Computed values

Calculations on omega-phase titanium (at 6 gigapascals) with DFT-PBE yield a density of states within about 0.2 eV of the Fermi level of 0.955 states/eV per atom, a Drude plasma energy (mean over directions) of 3.323 eV, a Drude plasma energy (in the basal plane) of 3.291 eV, a Drude plasma energy (along c) of 3.386 eV, a resistivity times mean free path, ρλ (mean over directions) of 13.47 10⁻¹⁶ Ω m² and a resistivity times mean free path, ρλ (in the basal plane) of 13.19 10⁻¹⁶ Ω m². Experiment gives Ti (P63/mmc) at ambient pressure a plasma energy of 2.52 eV (Drude fit by eye to infrared optical constants).
Calculations on Si5GeN8 (space group Pm) (+3% biaxial strain in the (001) plane) with PET-MAD-S 1.6 (machine-learned potential) yield an energy relative to the unstrained cell of 24.81 meV/atom and a mean in-plane stress, positive in tension of 12.13 GPa.
With DFT-PBE, we obtain for titanium orthosilicate (TiSiO₄) (space group Pnc2, No. 30) (-3% biaxial strain parallel to (001), zero out-of-plane strain) a mean distance to the nearest neighbour of 1.752 Å, a shortest distance from Si to its first shell of neighbours of 1.699 Å and a longest distance from Si to its first shell of neighbours of 1.877 Å.
Calculations on AlB₄Sb₅ (space group R3m, No. 160) with PET-MAD-S 1.6 (machine-learned potential) yield a formation energy of 0.31 eV/atom.
Calculations on AuGaSeTe (space group P-3m1) with DFT (LDA) yield a density of states within about 0.2 eV of the Fermi level of 0.624 states/eV per atom.
Calculations on cesium strontium vanadium oxide (Cs₂SrV₄O₁₂) (space group P4/mmm, No. 123) (under uniaxial strain of -1.5% in the [001] direction) with MACE-MPA-0+D3(BJ) (machine-learned potential) yield an energy relative to the unstrained cell of 0.906 meV/atom and a uniaxial stress, positive in tension of -1.018 GPa.
With LAK, we obtain for tungsten arsenide (WAs) (space group I4₁md, No. 109) a density of states within about 0.2 eV of the Fermi level of 0.540 states/eV per atom and a mean Fermi velocity of 4.634 10⁵ m/s.
With DFT-PBE, we obtain for wolframite-type zinc tungstate (biaxial ε_∥ = +1%, (100) plane) (remark: doubtful) a mean electron effective mass of 1.33 m_e.
Calculations on niobium carbide (NbC) (space group P-6m2, No. 187) with DFT-PBEsol yield a density of states within about 0.2 eV of the Fermi level of 0.802 states/eV per atom and a mean Fermi velocity of 3.737 10⁵ m/s.
Calculations on ordered Sn₀.₅Si₂.₅N₄ (space group R-3m, No. 166) with GFN1-xTB (tight binding) yield a calculated smallest direct gap of 2.213 eV.
With DFT (r2SCAN), we obtain for hexagonal lanthanum oxide (space group P-3m1, No. 164) (at 3 gigapascals) a volume of 16.0 Å³/atom. In the lab, La2O3 (Ia-3) at ambient pressure shows a volume of 18.62 Å³/atom (diffraction).
Calculations on ordered Ba₀.₅Sr₀.₅Al₄ (space group Cmmm, No. 65) (under uniaxial strain of +1.6% in the [100] direction) with DFT-PBEsol yield a volume of 22.5 Å³/atom.
Calculations on gold chromium selenide (AuCrSe₂) (space group P-3m1, No. 164) with PET-OMat-S (machine-learned potential) yield an elastic constant C11 of 100.5 GPa, an elastic constant C12 of 66.51 GPa, an elastic constant C13 of 65.90 GPa, an elastic constant C33 of 98.15 GPa and an elastic constant C44 of -21.30 GPa.
With DFT-PBE, we obtain for zinc-blende ZnTe (at 1 gigapascals) (remark: without LO-TO splitting) a highest zone-center phonon frequency of 176 cm-1. In experiments on ZnTe (zinc blende, F-43m) at ambient pressure, the highest zone-centre phonon is 177 cm⁻¹ (single crystal, 300 K, off-resonance Raman).
With PBE+D3(BJ), we obtain for gallium aluminum nitride (GaAl₂N₃) (space group P3m1, No. 156) (P3m1 ordering, 33% unlike pairs) (remark: doubtful: it includes the strain energy of another functional's geometry) a formation energy of -1.30 eV/atom.
Calculations on ordered Na₀.₅Li₀.₅Cl (space group Amm2, No. 38) with DFT-PBEsol yield a volume of 20.3 Å³/atom.
Calculations on Rb₄NCl (space group C2/m, No. 12) (biaxial ε_∥ = -1.2%, (001) plane) with DFT-PBEsol yield a longest distance from N to its first shell of neighbours of 2.892 Å and a strain normal to the (001) plane of 0.596 %.
Calculations on dimagnesium carbide (Mg₂C) (space group Fm-3m, No. 225) with r²SCAN+D4 yield a volume of 13.1 Å³/atom.
With DFT (LDA), we obtain for Al₂Co intermetallic (space group P4/mmm, No. 123) a transverse speed of sound in a polycrystal of 4.396 km/s and an elastic Debye temperature of 600.4 K.
Calculations on ZnGeN2 (space group R3m) with PBE0 yield a calculated smallest direct gap of 1.193 eV. Experimentally, ZnGeN2 (orthorhombic, Pna21) has a band gap of 3.3 eV (direct).
Calculations on Cu2PdH2 (space group I4/mmm) with DFT-PBEsol (remark: without LO-TO splitting) yield a highest zone-center phonon frequency of 1329 cm-1.
Calculations on Ga₂AlP₂Sb (space group P3m1, No. 156) with DFT (r2SCAN) yield a bulk modulus of 75 GPa.
Calculations on TiMoN2 (space group P-6m2) (+1% biaxial strain in the (0001) plane) with CHGNet 0.3.0 (machine-learned potential) yield a volume of 10.1 Å³/atom.
Calculations on CrTiCN (space group Pmmm, No. 47) with MACE-MPA-0 (machine-learned potential) yield a formation energy of -0.70 eV/atom.